First-principles data

formula	space group	measured	functional	bulk modulus B [GPa]
diaspore (aluminum oxide hydroxide)	Pnma, #62	bulk modulus 145.3 GPa (ultrasonics by Haussühl)	r2SCAN+rVV10	160
Sn₂O₂I	I4/mmm, #139	-	r2SCAN+rVV10	59
ReBaF₆	R3̄m, #166	-	r²SCAN	58
Y7TiGeW7O32	P1	-	r2SCAN+U	144
SnTi₃O₈	P4̄m2, #115	-	r²SCAN	193
Al₂BeMgLiPTe₄	P2₁, #4	-	r²SCAN	46
GaCuGe₂P₄	I4̄, #82	-	r2SCAN+rVV10	94
WGeSi	I4mm, #107	-	r²SCAN	211